DFT results

Q: What does r2SCAN give for Yb$_2$AlTaO$_6$ in P2$_1$/c?
A: The volume is 11.1 Å³ per atom.

Task: estimate the r2SCAN result for Ag$_8$Mn$_7$PoF$_{48}$ in P1.
Answer: volume 13.1 Å³ per atom

Task: estimate the r²SCAN+rVV10 result for TlAl$_3$(BO$_3$)$_4$ in R32.
Answer: volume 8.9 Å³ per atom

Task: estimate the HSE06 result for CaLaAlO$_4$ in Pnma.
Answer: volume 15.0 Å³ per atom

Task: estimate the r2SCAN result for La$_2$Y$_8$HgN$_{10}$ in I4/mmm.
Answer: volume 16.3 Å³ per atom

Task: estimate the r2SCAN result for Mg$_{24}$HgZn$_7$O$_{32}$ in Pm$\bar{3}$m.
Answer: volume 9.6 Å³ per atom

Q: What does r2SCAN give for HfCoH$_2$ in Pnma?
A: The volume is 9.2 Å³ per atom.

Experiment gives MnGa2S4 (C2/c) a volume of 20.77 Å³/atom (diffraction).
Q: What does r2SCAN give for defect chalcopyrite manganese thiogallate?
A: The volume is 21.9 Å³ per atom.